Calculated properties

crystal	symmetry	case	observed	functional	remark	theoretical band gap [eV]
rhombohedral lithium nitrate	R-3c	-	-	rVV10	-	3.0
PbCl2-type ThS2	Pnma	-	-	OFR2	-	1.1
orpiment (diarsenic trisulfide)	-	-	band gap = 2.7 eV (monoclinic alpha (orpiment), optical absorption)	r2SCANh	-	3.0
spinel-type potassium cadmium cyanide	-	-	-	r2SCANh	-	7.4
alpha-Al2O3	R-3c	on the r2SCAN structure	band gap = 9.0 eV	PBEsol with ACBN0's U's	-	9.5
marcasite iron ditelluride	Pnnm	structure from r2SCAN relaxation	band gap = 0.35 eV (electrical transport)	TASK	-	0.4
monoclinic ClO8Pb2Se2V	P2_1	-	ClO8Pb2Se2V (monoclinic): band gap = 2.41 eV	rev-vdW-DF2	-	1.4
triclinic Nb2S11Tl4	P-1	-	-	HSE06+D3	-	1.8
FeGa3	P42/mnm	-	-	DFT-PBEsol	-	0.4
orthorhombic BaO5Y2Zn	Pnma	-	-	HSEsol	-	4.7
orthorhombic Cs2Ge3MgSe8	P2_12_12_1	r2SCAN+rVV10 optimized structure	band gap = 2.04 eV (orthorhombic)	HSE06 with spin-orbit coupling	-	2.4
CuCd(SeO3)2	P21/c	-	-	r2SCAN+D4	-	1.7
orthorhombic CsLu7S11	Cmce	r2SCAN+rVV10 optimized structure	-	LAK	-	2.5
orthorhombic bismuthyl iodate	Pca2_1	r2SCAN+rVV10 optimized structure	optical gap = 3.13 eV (orthorhombic, powder, 298 K, indirect, UV-vis diffuse reflectance)	HSE06 with spin-orbit coupling	-	3.3
tetragonal P2S8Zn3	P-4n2	structure from r2SCAN relaxation	band gap = 3.12 eV (optical)	an optimally tuned hybrid with spin-orbit coupling	-	4.1
orthorhombic perovskite sodium trifluoromanganate	-	-	-	BEEF-vdW	-	2.9
ceria (CeO2)	Fm-3m	on the r2SCAN structure	band gap = 3.19 eV	PBE0	-	4.3
TeCl4	C2/c	-	-	r2SCAN+D3	-	3.3
CsDyZnTe3	Cmcm	on the r2SCAN+rVV10 structure	band gap = 2.12 eV (approximate value)	G0W0@PBE	4f levels left out	2.5
monoclinic B3KO9Zn4	P2/c	structure from r2SCAN relaxation	-	CAM-B3LYP	-	8.0
orthorhombic Ba3P4S16Tb2	Pbcn	-	-	vdW-DF2	4f levels left out	2.2
ErVO4	I41/amd	-	-	BLYP	4f levels left out	2.8
monoclinic zirconium chloride	P2/c	-	-	DFT-PBE	-	3.7
orthorhombic BaS5Sn2	Pccn	r2SCAN+rVV10 optimized structure	BaS5Sn2 (orthorhombic): band gap = 2.35 eV (single crystal, approximate value)	G0W0@PBE	-	2.5
bismuthinite (Bi2S3)	Pnma	-	band gap = 1.25 eV (orthorhombic)	HSE06, corrected for spin-orbit coupling	-	1.6
RbInS2	C2/c	on the r2SCAN+rVV10 structure	-	r2SCAN0	-	4.2
triclinic B4Be4Na2O11	P1	structure from r2SCAN relaxation	-	r2SCAN0	-	7.9
zinc-blende ZnSe	F-43m	-	band gap = 2.7 eV (p-type)	rev-vdW-DF2	-	1.1
orthorhombic CsHgSe3Y	Cmcm	-	band gap = 2.54 eV (single crystal, (001) face, single-crystal optical absorption)	DFT (r2SCAN)	-	1.9
monoclinic Ba2O11Te2V2	P2_1/m	structure from r2SCAN relaxation	-	LC-ωPBE	-	9.9
Bi2O2Se	I4/mmm	on the r2SCAN structure	-	CAM-B3LYP	-	3.5
AgBiP2Se6	R-3	on the r2SCAN+rVV10 structure	band gap = 1.4 eV (powder, 295 K, diffuse reflectance)	DD-r2SCANH with spin-orbit coupling	-	1.8